formula, space group, theory, result, expt.
tetragonal As3 La1 Rh4, "P4/mmm, no. 123", r2SCAN meta-GGA, ρ 9.02 g/cm^3; formation energy with respect to competing phases 49 meV/atom; crystal binding energy relative to isolated atoms 5.10 eV atom⁻¹; DOS at EF 0.46 per eV per atom, -
rhombohedral C1 Cl2 Ta2, "R-3m, no. 166", r2SCAN meta-GGA, ρ 8.35 g/cm^3; crystal binding energy relative to isolated atoms 6.31 eV atom⁻¹; DOS at EF 0.26 per eV per atom, -
triclinic Co1 F6 Rh1, "P-1, no. 2", r2SCAN+U, calculated direct gap Eg^dir 0.30 eV, -
orthorhombic Fe1 H1 Mn1 O4, "Pmn2_1, no. 31", r2SCAN+U, ρ 4.80 g/cm^3; formation energy with respect to competing phases 15 meV/atom, -
orthorhombic Br3 Pb1 Rb1, "Pnma, no. 62", HSE06 with spin-orbit coupling, minimum direct gap minus fundamental gap from HSE06 with spin-orbit coupling 0.13 eV; Eg(HSE06) − Eg(HSE06+SOC) 0.50 eV, -
perovskite RbCuF3, "I4/mcm, no. 140", HSE06 hybrid DFT, calculated energy gap 4.6 eV, -
cubic Mn1 Pd3, "Fm-3m, no. 225", r2SCAN meta-GGA, maximum local magnetic moment 4.24 Bohr magnetons; magnetization 0.00 T; unsigned degree of spin polarisation at EF 0.0 %; energy by which FM order is favored over the best competing order -46 meV per magnetic atom, "Mn1 Pd3 (tetragonal, I4/mmm): ordered moment = 4.1 μB (for Mn, 77 K)"
trigonal Al4 Ga2 O9, "P-3c1, no. 165", DD-r2SCANH with spin-orbit coupling, calculated energy gap 8.3 eV, -
orthorhombic Ag1 Al1 F6 Rb1, "Imma, no. 74", r2SCAN meta-GGA, formation energy per atom -2.9 eV atom⁻¹, -
I2O5, Pc, r2SCAN+D4, ρ 5.04 g/cm^3, I2O5 (P21/c): density = 4.98 g/cm³ (298 K)
monoclinic Al1 Lu1 O3, "C2/c, no. 15", GGA-PBE, ρ 6.60 g/cm^3; formation energy with respect to competing phases 44 meV/atom; crystal binding energy relative to isolated atoms 6.63 eV atom⁻¹, "Al1 Lu1 O3 (perovskite, Pnma): density = 8.3 g/cm³ (single crystal, Ce-activated)"
monoclinic B2 Gd1 W1, "C2/m, no. 12", r2SCAN meta-GGA, ρ 11.18 g/cm^3; crystal binding energy relative to isolated atoms 6.41 eV atom⁻¹; DOS at EF 0.32 per eV per atom, -
hexagonal Al2 Ni1 Zr6, "P-62m, no. 189", r2SCAN meta-GGA, ρ 6.00 g/cm^3; formation energy with respect to competing phases 7 meV/atom; crystal binding energy relative to isolated atoms 5.48 eV atom⁻¹; DOS at EF 1.10 per eV per atom, -
rhombohedral Al1 S6 Tm3, "R-3, no. 148", r2SCAN meta-GGA, volume 23 Å³/atom, -
orthorhombic Ba1 N4 P2, "Ima2, no. 46", r2SCAN meta-GGA, calculated energy gap 3.5 eV, -
CsBr2F, Cm, r2SCAN+rVV10, formation energy per atom -1.5 eV atom⁻¹, -
hexagonal Cs1 Ni3 S4, "P6/mmm, no. 191", GGA-PBE, calculated energy gap 0.0 eV, -
cubic CaSiO3 perovskite, Pm-3m, r2SCAN0, magnetization M 0.0 Bohr magnetons per atom, -
monoclinic O10 Sr1 V4, "C2/m, no. 12", r2SCAN+U, magnetization M 0.0 Bohr magnetons per atom, -
tetragonal Br4 Cs2 I2 Sn1, "I4/mmm, no. 139", an optimally tuned hybrid with spin-orbit coupling, calculated energy gap 2.5 eV, "Br4 Cs2 I2 Sn1 (alloy, Fm-3m): optical gap = 1.63 eV (film, UV-vis-NIR absorption edge)"
tetragonal Fe1 Li2 O1 Se1, "I4/mmm, no. 139", r2SCAN meta-GGA, maximum local magnetic moment 3.12 Bohr magnetons; magnetization 0.00 T; energy by which FM order is favored over the best competing order -76 meV per magnetic atom, -
rhombohedral B2 Co3 Hf1, "R-3m, no. 166", GGA-PBE, magnetization M 0.0 Bohr magnetons per atom, -
tetragonal Br6 Tl2 Zr1, "P4/mnc, no. 128", rev-vdW-DF2, magnetization M 0.0 Bohr magnetons per atom, -
Cs3PdH3, P4/mmm, r2SCAN meta-GGA, magnetization M 0.0 Bohr magnetons per atom, -